DFT-r2SCAN predicts that Ti2InN [R-3m] has a volume per atom of 14 A^3/atom.
Measurements on Cd2AuAg (Fm-3m) find a volume of 18.35 Å³/atom (diffraction). DFT-r2SCAN predicts that Cd2AuAg [Fm-3m] has a volume per atom of 19 A^3/atom.
DFT-PBEsol predicts that Mg2LaZn2 [I4/mmm] (-3% isotropic strain within the (110) plane) has a volume per atom of 22 A^3/atom.
PET-MAD-S 1.6 (machine-learned potential) gives Mo2W5 [R-3m] a volume per atom of 16 A^3/atom.
When unstrained Zr2Si (I4/mcm) is measured, the volume is 19.29 Å³/atom (diffraction). DFT-HSE06 predicts that Zr2Si [I4/mcm] (-0.8% isotropic strain within the (001) plane) has a volume per atom of 19 A^3/atom.
DFT-r2SCAN predicts that Mg2Y3Sn [P-3m1] has a volume per atom of 27 A^3/atom.
DFT-r2SCAN gives TiIrRhPt [Pmmm] a volume per atom of 14 A^3/atom.
PET-OMAD-S (machine-learned potential) gives CaZnGa2Al [I-4m2] (-1.5% isotropic strain within the (001) plane) a volume per atom of 18 A^3/atom.
DFT-r2SCAN predicts that kesterite CuAgZnSnSe4 has a volume per atom of 25 A^3/atom.
PET-OMat-S (machine-learned potential) gives KScIn2Br6 [R3] a volume per atom of 38 A^3/atom.
DFT-r2SCAN predicts that TiGa2Al3 [P-4m2] has a volume per atom of 17 A^3/atom.
Experiment gives unstrained Sr3Ti2O7 (I4/mmm) a volume of 12.92 Å³/atom (diffraction). DFT-r2SCAN gives Ruddlesden–Popper Sr3Ti2O7 (-0.8% isotropic strain within the (001) plane) a volume per atom of 13 A^3/atom.
In experiments on AgAlSe2 (I-42d), the volume is 23.83 Å³/atom (diffraction). r²SCAN+D3(BJ) predicts that AgAlSe2 [P3m1] has a volume per atom of 21 A^3/atom.
AM05 gives Nb2Co [I4/mcm] (+3% isotropic strain within the (110) plane) a volume per atom of 16 A^3/atom.
DFT-PBEsol gives RbCaH2F [P4/mmm] (-0.8% uniaxial strain parallel to [100]) a volume per atom of 18 A^3/atom.
PET-OMat-S (machine-learned potential) gives Ni9Ga2Ge [P-3m1] a volume per atom of 11 A^3/atom.
DFT-PBEsol gives PbGe3Si6 [Imm2] a volume per atom of 22 A^3/atom.
DFT-PBEsol predicts that ScAsO4 [Cmmm] has a volume per atom of 11 A^3/atom.
PET-OMat-S (machine-learned potential) predicts that MoWGe4 [Cmmm] (under 3 GPa) has a volume per atom of 15 A^3/atom.
r²SCAN+D3(BJ)-ATM predicts that ZrTe2S [P21/m] has a volume per atom of 27 A^3/atom.
SG4 predicts that Rb2LiIrCl6 [I4/m] has a volume per atom of 24 A^3/atom.
DFT-PBEsol predicts that LiKO [R3m] has a volume per atom of 15 A^3/atom.
PET-OMat-S (machine-learned potential) predicts that Mo3WN2 [Pmm2] has a volume per atom of 12 A^3/atom.
SG4 gives HfSn5Se12 [C2] (remark: doubtful: it relaxed to a cell whose proportions differ from the given one's by over 8%) a volume per atom of 36 A^3/atom.
DFT-HSE06 gives Sn2PbSi5 [P-42m] (-1.5% uniaxial strain parallel to [001]) a volume per atom of 25 A^3/atom.
In experiments on unstrained LaCuO2 (R-3m), the volume is 18.10 Å³/atom (diffraction). AM05 predicts that LaCuO2 [P63/mmc] (+0.5% isotropic strain within the (0001) plane) has a volume per atom of 18 A^3/atom.
r²SCAN+D3(BJ)-ATM gives Sr3AlO4F [I4/mcm] a volume per atom of 14 A^3/atom.
AM05 gives cubic MgO2 a volume per atom of 9 A^3/atom.
SevenNet-0 (machine-learned potential) gives PdNiGe [P4/nmm] a volume per atom of 14 A^3/atom.
MACE-MPA-0 (machine-learned potential) predicts that Pd2AuCu3 [P4/mmm] has a volume per atom of 14 A^3/atom.
DFT-r2SCAN gives Na3InI5Cl [P1] a volume per atom of 36 A^3/atom.
DFT-HSE06 predicts that AgCuCdSnSeS3 [P1] (+1.5% biaxial strain in the (010) plane) has a volume per atom of 24 A^3/atom.